Calculated properties

Calculations on HgTe (P3221) (-1% biaxial strain in the (0001) plane) with PBEsol (remark: without LO-TO splitting) yield a highest zone-center phonon of 164 cm-1. Experimentally, HgTe (zinc blende, F-43m) has a highest zone-centre phonon of 116 cm⁻¹ (film, 1.5 K, resonant Raman scattering).
Calculations on Al₂GaN₃ (P3m1, trigonal) ([0001] axis strained uniaxially by +3%) with PBEsol (remark: without LO-TO splitting) yield a highest zone-center phonon of 739 cm-1.
Calculations on ordered Sn₀.₄Si₀.₆O₂ (C2, monoclinic) with rigid-ion Morse (force field) (remark: without LO-TO splitting) yield a highest zone-center phonon of 989 cm-1.
With rigid-ion Morse (force field), we obtain for ZrO2 (Pca21) (-0.5% biaxial strain in the (001) plane) (remark: without LO-TO splitting) a highest zone-center phonon of 902 cm-1. As measured, unstrained ZrO2 (monoclinic, P21/c) has a highest zone-centre phonon of 753 cm⁻¹ (powder, Raman spectroscopy).